Computed values

crystal; space group; system; method; remark; result; experimental value
CdSe; Fm-3m; -1% biaxial strain in the (001) plane; DFT-r2SCAN; -; "ρ 7.002 g/cm^3; mean distance to the closest neighbouring atom 2.814 Å; d_min(Se–first shell) 2.814 Å; longest Se–X distance (X = first-shell neighbor) 2.865 Å; lattice strain perpendicular to the (001) planes 0.792 %"; unstrained CdSe (P63mc): density = 5.74 g/cm³ (300 K)
CdP2; I4122; -; AM05; -; cell volume per atom 22 Å3/atom; CdP2 (Pna21): volume = 23.07 Å³/atom (diffraction)
BePbSb2; I-42d; -; DFT-r2SCAN; -; cell volume per atom 29 Å3/atom; -
Li3Cl2At; Imm2; +1.2% biaxial strain in the (001) plane; DFT-PBEsol; -; "lowest zone-center optical phonon frequency (negative if imaginary) 58.30 cm⁻¹; direction-averaged optical dielectric constant 3.157; n_∞ (orientational average) 1.777"; -
CuAgTiHf; P4mm; -; optB88-vdW; doubtful: it includes the strain energy of another functional's geometry; E_f -0.1 eV/atom; -
Pb2ZnMgAs4; I-4; -; MACE-MPA-0 (machine-learned potential); -; cell volume per atom 28 Å3/atom; -
CaSrNI; P-3m1; -; DFT-HSE06; -; calculated E_g^dir 3.124 eV; -
AlGa2P2Sb; P3m1; -; PET-MAD-S 1.6 (machine-learned potential); -; cell volume per atom 23 Å3/atom; -